r²SCAN+U gives LuCo8O4(PO4)3F4 (space group #1) an atomic volume of 11.5 Å³/atom.
r²SCAN predicts that Zr2Ge3 (space group #69) has an atomic volume of 18.7 Å³/atom.
r²SCAN gives BaPdP2O7 (space group Pnma) an atomic volume of 14.6 Å³/atom.
r²SCAN+rVV10 gives 1T-germanium(IV) sulfide (no spin) an atomic volume of 19.8 Å³/atom. Measurements on GeS2 (I-42d) find a volume of 22.88 Å³/atom (diffraction).